In experiments on unstrained BPO4 (P3121), the volume is 9.48 Å³/atom (diffraction). With PBE+D3(BJ), we obtain for BPO4 in I222 (+3% uniaxial strain along [100]) a volume of 12 Å³/atom. In the lab, InAg5Eu (Pnma) shows a volume of 21.03 Å³/atom (296 K, diffraction). Calculations on InAg₅Eu in Pnma with PBE+U yield a volume of 22 Å³/atom. With GFN1-xTB (tight binding), we obtain for In5P2As3 in R3m a volume of 27 Å³/atom. As measured, unstrained EuTiO3 (Pm-3m) has a volume of 11.91 Å³/atom (diffraction). Calculations on EuTiO3 in Pm-3m (+2% uniaxial strain along [110]) with DFT-PBE yield a volume of 12 Å³/atom.